1. AlB₇N₈ [#156]: GFN1-xTB (tight binding) calculated band gap 0.65 eV
2. intermetallic NbNi₂Al [#194]: OFR2 volume 13.3 Å³ per atom
3. intermetallic TaRhNi₄ [#216], +1.5% biaxial strain in the (001) plane: SevenNet-0 (machine-learned potential) (remark: without LO-TO splitting) top optical phonon 403 cm⁻¹
4. strontium aluminum fluoride (SrAlF₆) [#225]: r²SCAN (remark: without LO-TO splitting) top optical phonon 593 cm⁻¹
5. silver nickel telluride (AgNiTe₂) [#166]: r²SCAN+rVV10 density of states within about 0.2 eV of the Fermi level 0.585 states/eV per atom, mean Fermi velocity 5.716 10⁵ m/s
6. Heusler ScPd2Sn [Fm-3m]: r²SCAN lattice constant a 6.539 Å, density 8.943 g/cm³, mean distance to the nearest neighbour 2.832 Å [measured: a = 6.502 Å (polycrystal, powder X-ray diffraction)]
7. scandium hafnium oxide (ScHfO) [#129]: PBEsol resistivity times mean free path, ρλ (in the basal plane) 15.21 10⁻¹⁶ Ω m², resistivity times mean free path, ρλ (along c) 10.30 10⁻¹⁶ Ω m², Poisson's ratio (Hill average) 0.267, longitudinal speed of sound in a polycrystal 5.318 km/s, transverse speed of sound in a polycrystal 2.998 km/s, elastic Debye temperature 407.2 K
8. intermetallic WMo₇ [#65]: PBEsol volume 15.4 Å³ per atom
9. LiInSSe [#24], +3% uniaxial strain along [100]: PET-MAD-S 1.6 (machine-learned potential) volume 24.7 Å³ per atom
10. aluminum gallium oxide (AlGa₃O₄) [#1]: B3LYP calculated band gap 3.52 eV
11. Te₂Se [#186], +1% uniaxial strain along [1-100]: LDA (remark: without LO-TO splitting) top optical phonon 194 cm⁻¹
12. CdZn₄SSe₄ [#119]: WC energy of formation -0.63 eV per atom
13. TaW2Ti [C2/m]: EAM (force field) shear modulus (Hill average) 96.28 GPa, Young's modulus (Hill average) 250.7 GPa, Poisson's ratio (Hill average) 0.302, longitudinal speed of sound in a polycrystal 4.786 km/s, transverse speed of sound in a polycrystal 2.550 km/s, elastic Debye temperature 331.7 K
14. zirconium molybdenum titanium telluride (ZrMoTiTe₆) [#146]: vdW-DF-cx net moment 0.12 μB per atom
15. intermetallic Mg₂HfZn₆ [#191]: r²SCAN resistivity from phonons at 300 K (in the basal plane) 33.13 μΩ cm, resistivity from phonons at 300 K (along c) 20.62 μΩ cm, electron-phonon coupling constant λ 0.820, electrons' mean free path at 300 K 4.189 nm
16. intermetallic RhNiAl₂ [#8]: MACE-MPA-0 (machine-learned potential) bulk modulus 162 GPa
17. silver zinc lead telluride (Ag₂ZnPbTe₄) [#121], at 3 GPa: optB88-vdW density of states within about 0.2 eV of the Fermi level 0.395 states/eV per atom
18. calcium sulfide (CaS) [#194], -0.5% uniaxial strain along [11-20]: HSE06 calculated smallest direct gap 3.917 eV [measured: unstrained CaS (phase not stated): smallest direct gap 5.34 eV (2 K, at X)]
19. HfNiTi2Si4 [Pm]: PBEsol density of states within about 0.2 eV of the Fermi level 0.574 states/eV per atom, shear modulus (Hill average) 57.75 GPa, Young's modulus (Hill average) 151.5 GPa, Poisson's ratio (Hill average) 0.311, longitudinal speed of sound in a polycrystal 5.803 km/s, transverse speed of sound in a polycrystal 3.037 km/s
20. Sn₄GeTe₅ [#79]: PET-OMat-S (machine-learned potential) volume 32.1 Å³ per atom
21. barium cadmium platinum silicide (BaCd₂PtSi) [#107]: PBEsol resistivity times mean free path, ρλ (in the basal plane) 21.89 10⁻¹⁶ Ω m², resistivity times mean free path, ρλ (along c) 13.70 10⁻¹⁶ Ω m², Poisson's ratio (Hill average) 0.330, longitudinal speed of sound in a polycrystal 3.541 km/s, transverse speed of sound in a polycrystal 1.784 km/s, elastic Debye temperature 209.7 K
22. WSTe [#160], -1% biaxial strain in the (0001) plane: HISS calculated band gap 0.84 eV
23. CdZnSSe [#156], -2.4% biaxial strain in the (0001) plane, other dimensions held: Stillinger-Weber (force field) lowest optical phonon at the zone centre (negative if imaginary) 40.28 cm⁻¹
24. CsNa2Sb [Fm-3m]: AM05 (remark: without LO-TO splitting) top optical phonon 127 cm⁻¹
25. ScPdP [F-43m]: HSE06 calculated band gap 0.95 eV
26. intermetallic TaAgAl [#74]: r²SCAN density of states within about 0.2 eV of the Fermi level 0.479 states/eV per atom
27. Rb2Ca2AsSb [P4mm]: PBEsol lowest optical phonon at the zone centre (negative if imaginary) 41.51 cm⁻¹, mean electronic relative permittivity 6.155, mean lattice thermal conductivity at 300 K 1.086 W/(m K), lattice thermal conductivity across the c axis at 300 K 1.325 W/(m K), lattice thermal conductivity along the c axis at 300 K 0.609 W/(m K), mean lattice thermal conductivity at 300 K with a single isotope of each element 1.099 W/(m K)
28. bronze-phase TiO₂, +0.5% uniaxial strain along [010]: PBEsol static permittivity 32.7 [measured: unstrained TiO2 (rutile, P42/mnm): static permittivity 85 (ceramic, 99.5% TiO2)]
29. intermetallic Au₃Zn [#65], on the lattice of Au3Ag: PBEsol density of states within about 0.2 eV of the Fermi level 0.280 states/eV per atom, Drude plasma energy (mean over directions) 7.439 eV, resistivity times mean free path, ρλ (mean over directions) 9.849 10⁻¹⁶ Ω m²
30. AgHS [#39], +0.75% biaxial strain in the (100) plane: LDA (remark: doubtful: it relaxed to a cell whose proportions differ from the given one's by over 8%) lowest optical phonon at the zone centre (negative if imaginary) 53.15 cm⁻¹
31. cesium lithium chloride (CsLiCl₂) [#129]: r²SCAN calculated smallest direct gap 6.133 eV
32. In₂PAs [#156], on the lattice of In2PSb: HSE12 calculated smallest direct gap 0.384 eV